Compound & Symmetry & System & Method & Result & measured \\
\hline
Ag & C2/m & - & SCC-DFTB (tight binding) & electronic density of states near the Fermi level (within about 0.2 eV) 0.336 states/eV per atom; avg. Fermi velocity v_F 11.67 10⁵ m/s & - \\
SnSi2CGe2 & I-4m2 & - & PBE & electronic density of states near the Fermi level (within about 0.2 eV) 0.240 states/eV per atom & - \\
RuNiGe4 & R-3m & -1% biaxial strain in the (10-10) plane & r²SCAN & electronic density of states near the Fermi level (within about 0.2 eV) 0.432 states/eV per atom; strain energy per atom 1.469 meV/atom; average in-plane stress (σ_xx + σ_yy)/2 (tensile > 0) -1.299 GPa & - \\
Mn₂Sr₂O₅ & P4/mmm & spins ferromagnetic & PBE & electronic density of states near the Fermi level (within about 0.2 eV) 0.149 states/eV per atom; spin polarisation near the Fermi level 41.25 %; maximum local spin moment 3.289 μ_B & Mn2Sr2O5 (Pbam): ordered moment 3.44 μB (for Mn, at 20 K, by neutron diffraction, on a powder) \\
WIrO₅ & Amm2 & - & r²SCAN & electronic density of states near the Fermi level (within about 0.2 eV) 0.238 states/eV per atom & - \\
WNbSe₄ & P6̄m2 & - & LDA & electronic density of states near the Fermi level (within about 0.2 eV) 0.466 states/eV per atom & - \\
TaZrSiGe & Pm & - & SCAN & electronic density of states near the Fermi level (within about 0.2 eV) 0.438 states/eV per atom & - \\
AlCuRbN₂ & P4̄m2 & +1.5% biaxial strain in the (001) plane & PBEsol & electronic density of states near the Fermi level (within about 0.2 eV) 0.605 states/eV per atom; strain energy per atom 2.840 meV/atom; average in-plane stress (σ_xx + σ_yy)/2 (tensile > 0) 1.151 GPa & - \\